{"compound": "CsTiI₃", "space_group": "#194", "method": "r²SCAN", "atomic volume [Å3/atom]": 40.9}
{"compound": "LiGeTaO₅", "space_group": "#15", "expt.": "volume 12.59 Å³/atom (diffraction)", "method": "PBE", "atomic volume [Å3/atom]": 12.9}
{"compound": "Na₂FeTeO₆", "space_group": "#146", "method": "r2SCAN+U", "atomic volume [Å3/atom]": 11.9}
{"compound": "NO₂Br", "space_group": "#62", "method": "r2SCAN+rVV10", "atomic volume [Å3/atom]": 18.1}
{"compound": "SnBrF₃", "space_group": "#127", "method": "r2SCAN+rVV10", "atomic volume [Å3/atom]": 20.4}
{"compound": "Rb₃Mo₂I₉", "space_group": "#160", "method": "r2SCAN+rVV10", "atomic volume [Å3/atom]": 39.3}
{"compound": "ZnFe₂O₄", "space_group": "#166", "expt.": "ZnFe2O4 (Fd-3m): volume 10.74 Å³/atom (diffraction)", "method": "r2SCAN+U", "atomic volume [Å3/atom]": 11.3}
{"compound": "TmAuIn", "space_group": "P-62m", "method": "r²SCAN", "atomic volume [Å3/atom]": 22.0}